DFT results

We ran DFT-PBEsol on InCaO2Cl (#12) and found that its E_form is -2.2 eV atom⁻¹.

When KCaAs (P4/nmm) is calculated with PET-OMAD-S (machine-learned potential), the E_form is -0.8 eV atom⁻¹.

When chalcopyrite zinc silicon arsenide (#122) is calculated with SevenNet-l3i5 (machine-learned potential), the E_form is -0.2 eV atom⁻¹. Measurements on it find a formation enthalpy of -92.9 kJ/mol.

We ran DFT (LDA) on VHf2S3Se3 (#8) (remark: doubtful: it includes the strain energy of another functional's geometry) and found that its E_form is -1.3 eV atom⁻¹.

We ran DFT-HSE06 on LaPd2Au (Pmma) (remark: doubtful: it includes the strain energy of another functional's geometry) and found that its E_form is -0.9 eV atom⁻¹.

When Cu3Na3P2Se8 (#1) is calculated with DFT-r2SCAN, the E_form is -0.5 eV atom⁻¹.

We ran PET-OMat-S+D3(BJ) (machine-learned potential) on a nanosheet of Ga4TeSeS2 (#6) (1L) and found that its E_form is -0.5 eV atom⁻¹.

We ran PET-OMat-S (machine-learned potential) on the Ti-Rh-Au compound TiRh2Au6 (#71) and found that its E_form is -0.1 eV atom⁻¹.

We ran DFT-HSE06 on the magnesium manganese copper sulfide MgMnCu2S4 (#121) (remark: doubtful: it includes the strain energy of another functional's geometry) and found that its E_form is -0.7 eV atom⁻¹.

We ran DFT (LDA) on ordered InP0.5As0.5 (#31) (remark: doubtful: it includes the strain energy of another functional's geometry) and found that its E_form is -0.2 eV atom⁻¹.

We ran vdW-DF3-opt1 on B2 AlY (remark: doubtful: it includes the strain energy of another functional's geometry) and found that its E_form is -0.5 eV atom⁻¹.

We ran DFT-HSE06 on Ba2Sb3AsP2 (P1) and found that its E_form is -0.6 eV atom⁻¹.

We ran r2SCAN+rVV10 on strontium nickelate (SrNiO3) (#186) and found that its E_form is -2.0 eV atom⁻¹.

We ran DFT-PBEsol on RbK2NbO4 (I-42m) and found that its E_form is -2.2 eV atom⁻¹.

When the lithium iron nitride LiFeN (#31) is calculated with MACE-MPA-0 (machine-learned potential), the E_form is -0.4 eV atom⁻¹.

We ran DFT (LDA) on the iridium palladium germanide IrPdGe2 (#31) (remark: doubtful: it includes the strain energy of another functional's geometry) and found that its E_form is -0.5 eV atom⁻¹.

We ran DFT-r2SCAN on laurionite-type HPbOI and found that its E_form is -1.1 eV atom⁻¹.

We ran LAK on Li6AsPS2Se6 (#8) (remark: doubtful: it includes the strain energy of another functional's geometry) and found that its E_form is -0.9 eV atom⁻¹.

We ran MACE-MPA-0 (machine-learned potential) on the sodium germanide NaGe6 (#63) and found that its E_form is 0.0 eV atom⁻¹.

We ran PET-OMat-S (machine-learned potential) on the lead cadmium tin telluride PbCdSn2Te4 (#74) and found that its E_form is -0.3 eV atom⁻¹.

When pseudowollastonite-type strontium metasilicate is calculated with WC (remark: doubtful: it includes the strain energy of another functional's geometry), the E_form is -3.2 eV atom⁻¹. In the lab, it shows a formation enthalpy of -1633.9 kJ/mol, or -3.3868 eV/atom (298 K).

When fergusonite lanthanum niobate (#15) is calculated with TPSS (remark: doubtful: it includes the strain energy of another functional's geometry), the E_form is -3.1 eV atom⁻¹.

When MnP-type ZrTe (Pnma) is calculated with optB86b-vdW, the E_form is -0.9 eV atom⁻¹.

We ran MACE-MPA-0 (machine-learned potential) on barium orthogermanate (Ba2GeO4) (#139) and found that its E_form is -2.4 eV atom⁻¹.

We ran DFT-PBEsol on Ga3AlCoRuSc3 (#174) and found that its E_form is -0.6 eV atom⁻¹.

We ran DFT-r2SCAN on the Nb-Pd-Pt compound Nb4Pd5Pt (#38) and found that its E_form is -0.4 eV atom⁻¹.

We ran DFT-PBEsol on the La-Y-Mg compound LaYMg6 (#123) and found that its E_form is -0.1 eV atom⁻¹.

We ran SevenNet-0 (machine-learned potential) on the magnesium cadmium platinum silicide Mg3CdPt6Si2 (#160) and found that its E_form is -0.8 eV atom⁻¹.

We ran DFT-PBEsol on Li5AgV2S6Se2 (Cm) and found that its E_form is -0.9 eV atom⁻¹.

When barium disilicide (BaSi2) (#191) is calculated with DFT-HSE06 (remark: doubtful: it includes the strain energy of another functional's geometry), the E_form is -0.3 eV atom⁻¹. In experiments on BaSi2 (Pnma), the formation enthalpy is -140 kJ/mol (powder, Knudsen effusion vapour pressures).

We ran vdW-DF-cx on CrTi3CN3 (#160) (remark: doubtful: it includes the strain energy of another functional's geometry) and found that its E_form is -1.4 eV atom⁻¹.

When the yttrium gallium nitride YGaN2 (#156) is calculated with rVV10 (remark: doubtful: it includes the strain energy of another functional's geometry), the E_form is -0.9 eV atom⁻¹.